MgTe (#156)
functional: DFT-LDA
theoretical minimum direct band gap: 2.161 eV
experiment: MgTe (F-43m): band gap 3.6 eV

Y2Se3 (#164)
functional: GW (G0W0 from r²SCAN)
theoretical minimum direct band gap: 2.592 eV

ZrNiP (P63/mmc)
functional: DFT (PBEsol)
mean atomic volume: 14.4 A^3/atom

MoPtNi2 (#119)
functional: WC
density of states within about 0.2 eV of the Fermi energy: 0.794 states/eV per atom
⟨vF⟩: 3.028 10⁵ m/s

Li6SbAs (P-6m2), 1 + 1 superlattice
functional: DFT (PBEsol)
static dielectric constant κ: 12.7

Sr2HfO4 (#55), (001) plane strained biaxially by +3%
functional: DFT (PBEsol)
ΔE vs. the undeformed cell: 19.09 meV per atom
average in-plane stress (tensile positive): 6.673 GPa

Rh2Ni3 (#71), (100) plane strained biaxially by -1%
functional: HSE03
mean atomic volume: 12.4 A^3/atom

Be2Sn2PAs3 (#5), (001) plane strained biaxially by +1.5%
functional: r2SCAN meta-GGA
theoretical VBM–CBM gap: 0.95 eV